Cs2F6Hf (P-3m1) was studied in rVV10 (remark: without LO-TO splitting), where its top optical phonon equals 569 cm-1.
Within rVV10, CCsNS (Pnma) is found to have a lattice constant a of 7.936 Å, a lattice constant b of 6.193 Å and a lattice constant c of 8.286 Å. In the lab, it shows a = 7.978, b = 6.332, c = 8.332 Å (diffraction, on the paper's own axes).
spinel Cr2HgS4 was studied in MS2, where its volume equals 19.4 Å³/atom.
alpha-CuN3 was studied in rVV10, where its volume equals 13.1 Å³/atom.
Within r2SCAN, CdCl2 (R-3m) is found to have a calculated band gap of 4.23 eV. When it is measured, the band gap is 6.4 eV (single crystal, near-normal-incidence reflectance).
MoO4Zn (P-1) (on the r2SCAN+rVV10 structure) was studied in r2SCAN, where its electronic permittivity equals 3.59.
half-Heusler PtSbY was studied in RPBE, where its energy of formation equals -1.20 eV/atom.
haydeeite (Cl2Cu3H6MgO6) was studied in rev-vdW-DF2, where its volume equals 10.8 Å³/atom. In experiments on it, the volume is 10.88 Å³/atom (293 K, diffraction).
Within PBE0, CoSn-type PbRh is found to have a volume of 20.7 Å³/atom. As measured, it has a volume of 20.61 Å³/atom (diffraction).
Within revPBE+D3, m-GaTe (remark: the highest of several in any direction) is found to have a LO phonon at Γ of 274 cm⁻¹.
Within RPBE, spinel FeO4V2 is found to have a lattice constant a of 8.496 Å. Experimentally, it has a = 8.455 Å (spinel).
Al2Fe3Si4 (Cmcm) was studied in vdW-DF2, where its energy of formation equals -0.15 eV/atom.
Within BEEF-vdW, alpha-Dy2S3 is found to have an energy of formation of -2.11 eV/atom.
Within MS2, Al (Fm-3m) is found to have a lattice constant a of 4.014 Å. As measured, Al (Fm-3m) has a = 4 Å (fcc, 298 K).
Within revPBE, rock-salt VN (Fm-3m) is found to have a longitudinal speed of sound of 8.77 km/s, a transverse speed of sound of 4.91 km/s and a Debye temperature of 783 K. Experiment gives it a Debye temperature of 420 K (B1, calorimetric, computed per mole of metal atoms only, low-temperature specific heat).
Within PBEsol, alpha-CV2 is found to have an energy of formation of -0.54 eV/atom. In experiments on CV2 (β, hexagonal, P63/mmc), the formation enthalpy is -147.4 kJ/mol (298 K).
cubic Cl2Sr (on the r2SCAN+rVV10 structure) was studied in RPA, where its cohesive energy equals 4.14 eV per atom. Experiment gives it a cohesive energy of 295.2 kcal/mol.
Mn5Si3-type Si3Zr5 was studied in B3LYP, where its Debye temperature equals 466 K. Experimentally, Si3Zr5 (P63/mcm) has a Debye temperature of 434 K (calorimetric, low-temperature specific heat).
TlAsSe2 (P21/c) was studied in B3LYP (remark: it relaxed far from the starting structure), where its volume equals 36.2 Å³/atom. Experimentally, it has a volume of 27.29 Å³/atom (293 K, diffraction).
Within PBE0, MAX-phase GaNTi2 is found to have a lattice constant a of 2.978 Å and a lattice constant c of 13.266 Å. When it is measured, a = 3.003 Å (hexagonal).
Within SCAN, Bi4Ce3Pd3 (I-43d) is found to have a lattice constant a of 9.952 Å. In experiments on it, a = 10.058 Å (cubic Y3Sb4Au3 type, XRD).
Within HSE06, spinel Ga2O4Zn is found to have a calculated least direct gap of 4.59 eV.
Within rev-vdW-DF2, cubic double perovskite Ba2MgO6W is found to have a lattice constant a of 8.118 Å. Experiment gives Ba2MgO6W (Fm-3m) a = 8.099 Å (powder X-ray diffraction).
Within BLYP, cubic Br4Ti (remark: it relaxed far from the starting structure) is found to have an energy of formation of -1.39 eV/atom. Experimentally, Br4Ti (Pa-3) has a formation enthalpy of -617.98 kJ/mol (298 K).
B3CsO5 (P212121) was studied in PBE, where its volume equals 14.5 Å³/atom. Experiment gives it a volume of 13.49 Å³/atom (diffraction).
Th3P4-type La3Te4 was studied in LDA, where its lattice constant a equals 9.450 Å. In experiments on it, a = 9.626 Å (cubic Th3P4 type, 300 K, powder XRD Rietveld).
Within SCAN, CsYHgSe3 (Cmcm) is found to have a calculated least direct gap of 1.75 eV. In the lab, it shows a band gap of 2.54 eV (orthorhombic, single crystal, (001) face, measured on (001) crystal face).
Within r²SCAN+rVV10's gap plus its shift to 300 K, by r²SCAN's harmonic phonons, and in part a learned potential's expansion of a structure that it relaxed and DFT didn't, Na2Te (Fm-3m) (on the r2SCAN+rVV10 structure) is found to have a calculated band gap of 2.27 eV.
AgAlTe2 (I-42d) was studied in PBE0, where its volume equals 30.8 Å³/atom. Experiment gives AgAlTe2 (I-42d) a volume of 29.31 Å³/atom (diffraction).
Within r²SCANh, chalcopyrite CuFeS2 is found to have an energy of formation of -0.60 eV/atom. Experiment gives it a formation enthalpy of -194.9 kJ/mol (chalcopyrite, 298 K).
Within HSE06+D3, KSbSe2 (P-1) is found to have an energy of formation of -0.79 eV/atom.
Ca2CuO3 (Immm) was studied in r²SCANh, where its elastic constant C33 equals 280 GPa, its elastic constant C44 equals 118 GPa and its elastic constant C66 equals 44.1 GPa.